Simulation summary

Within DFT (r2SCAN), TiN (P63/mmc) (remark: without LO-TO splitting) is found to have a highest-frequency Γ mode without LO–TO splitting of 699 1/cm.
Within PET-OMAD-S+D3(BJ) (machine-learned potential), K2PdCl4 (potassium chloropalladite) (P4/mmm) (remark: without LO-TO splitting) is found to have a highest-frequency Γ mode without LO–TO splitting of 336 1/cm. Measurements on it find a highest zone-centre phonon of 332 cm⁻¹ (powder, far-infrared spectrum).
Within DFT (PBE), In6P5As (C222) (-2.4% (001) biaxial strain, out-of-plane dimension fixed) (remark: without LO-TO splitting) is found to have a highest-frequency Γ mode without LO–TO splitting of 336 1/cm.
Within PET-OMAD-S (machine-learned potential), NbMo (Cmmm) (+0.75% shear strain between [010] and [100]) (remark: without LO-TO splitting) is found to have a highest-frequency Γ mode without LO–TO splitting of 236 1/cm.
Within DFT (PBE), a nanosheet of WSSe (in-plane ε_xx = ε_yy = -2%) (remark: without LO-TO splitting) is found to have a highest-frequency Γ mode without LO–TO splitting of 416 1/cm.
ZrTi7Si8 (Pmmm) was studied in MACE-MPA-0 (machine-learned potential) (remark: without LO-TO splitting), where its highest-frequency Γ mode without LO–TO splitting equals 382 1/cm.
Within SevenNet-0 (machine-learned potential), Ba3Ca3AlBiO2 (P-4m2) (remark: without LO-TO splitting) is found to have a highest-frequency Γ mode without LO–TO splitting of 319 1/cm.
Within rigid-ion Morse (force field), Zr3GeO8 (C2/m) (remark: without LO-TO splitting) is found to have a highest-frequency Γ mode without LO–TO splitting of 955 1/cm.
Within DFT (PBE), zinc-blende mercury(II) selenide (+3% (001) biaxial strain) (remark: without LO-TO splitting) is found to have a highest-frequency Γ mode without LO–TO splitting of 113 1/cm. Measurements on unstrained HgSe (F-43m) find a highest zone-centre phonon of 132 cm⁻¹ (far-infrared reflectivity).
AuAg2Cd (Fm-3m) was studied in DFT (PBEsol) (remark: without LO-TO splitting), where its highest-frequency Γ mode without LO–TO splitting equals 150 1/cm.
Within MACE-MPA-0 (machine-learned potential), Mg2HgIn2Bi (Pm) (remark: without LO-TO splitting) is found to have a highest-frequency Γ mode without LO–TO splitting of 176 1/cm.
Within MACE-MPA-0 (machine-learned potential), WMoIr3Al7 (P312) (remark: without LO-TO splitting) is found to have a highest-frequency Γ mode without LO–TO splitting of 283 1/cm.
RuAl2 (I4/mmm) was studied in DFT (PBE) (remark: without LO-TO splitting), where its highest-frequency Γ mode without LO–TO splitting equals 439 1/cm.
Within SevenNet-0 (machine-learned potential), Sc3GaH12 (R-3m) (remark: without LO-TO splitting) is found to have a highest-frequency Γ mode without LO–TO splitting of 1733 1/cm.
Li2AuGa (F-43m) (external pressure of 5 GPa) was studied in DFT (r2SCAN) (remark: doubtful; without LO-TO splitting), where its highest-frequency Γ mode without LO–TO splitting equals 427 1/cm.
Within DFT (PBE), a sheet of Ge2SSe (+1.2% biaxial strain in its plane) (remark: without LO-TO splitting) is found to have a highest-frequency Γ mode without LO–TO splitting of 306 1/cm.
FePd (iron palladium) (Pm-3m) was studied in EAM (force field) (remark: not the ground state; without LO-TO splitting), where its highest-frequency Γ mode without LO–TO splitting equals 226 1/cm.
Within PET-OMat-S (machine-learned potential), VTiSi4 (Amm2) (remark: without LO-TO splitting) is found to have a highest-frequency Γ mode without LO–TO splitting of 455 1/cm.
Within EDIP (force field), 3C-carborundum (-2% (001) biaxial strain) (remark: without LO-TO splitting) is found to have a highest-frequency Γ mode without LO–TO splitting of 1119 1/cm. When unstrained SiC (3C (zinc blende), F-43m) is measured, the highest zone-centre phonon is 797.5 cm⁻¹ (292 K, FTIR reflectance).
Within EAM (force field), Co4TiAl3 (Im-3m) (remark: without LO-TO splitting) is found to have a highest-frequency Γ mode without LO–TO splitting of 339 1/cm.
Within PBE+D3(BJ), Sb2Te3 (diantimony tritelluride) (R-3m) (-3% (0001) biaxial strain) (remark: without LO-TO splitting) is found to have a highest-frequency Γ mode without LO–TO splitting of 178 1/cm. In the lab, unstrained Sb2Te3 (rhombohedral, R-3m) shows a highest zone-centre phonon of 165 cm⁻¹ (Raman spectroscopy).
Pb2ZrTiO6 (P4/mmm) was studied in SevenNet-0 (machine-learned potential) (remark: without LO-TO splitting), where its highest-frequency Γ mode without LO–TO splitting equals 769 1/cm.
TiAl3N4 (P-43m) was studied in SevenNet-l3i5 (machine-learned potential) (remark: without LO-TO splitting), where its highest-frequency Γ mode without LO–TO splitting equals 582 1/cm.
Within MACE-MPA-0 (machine-learned potential), MnFePd3Ni3 (P2/m) (remark: without LO-TO splitting) is found to have a highest-frequency Γ mode without LO–TO splitting of 241 1/cm.
Within DFT (PBEsol), CsKBrI (P4mm) (-2% biaxial strain in the (100) plane) (remark: without LO-TO splitting) is found to have a highest-frequency Γ mode without LO–TO splitting of 97 1/cm.
Within DFT (r2SCAN), bixbyite diindium trioxide (remark: without LO-TO splitting) is found to have a highest-frequency Γ mode without LO–TO splitting of 620 1/cm. Measurements on it find a highest zone-centre phonon of 636.2 cm⁻¹ (cubic bixbyite, single crystal, 10 K, Raman spectroscopy).
Within SevenNet-0 (machine-learned potential), Ruddlesden-Popper distrontium stannate (I4/mmm) (-1.2% (100) biaxial strain) (remark: without LO-TO splitting) is found to have a highest-frequency Γ mode without LO–TO splitting of 684 1/cm.
Within GFN1-xTB (tight binding), WMoS2Se2 (P3m1) (-1.2% (0001) biaxial strain) (remark: without LO-TO splitting) is found to have a highest-frequency Γ mode without LO–TO splitting of 426 1/cm.
CuAu-type NaBi (external pressure of 1 GPa) was studied in DFT (PBEsol) (remark: without LO-TO splitting), where its highest-frequency Γ mode without LO–TO splitting equals 173 1/cm.
ZrSe2 (zirconium(IV) selenide) (P-3m1) (-2% strain applied along the [1-100] axis) was studied in DFT (LDA) (remark: without LO-TO splitting), where its highest-frequency Γ mode without LO–TO splitting equals 255 1/cm.
Within DFT (LDA), BaHI (barium hydride iodide) (P4/nmm) (remark: without LO-TO splitting) is found to have a highest-frequency Γ mode without LO–TO splitting of 817 1/cm.
Within DFT (PBE), SnSi2Ge3 (I-4m2) (remark: without LO-TO splitting) is found to have a highest-frequency Γ mode without LO–TO splitting of 374 1/cm.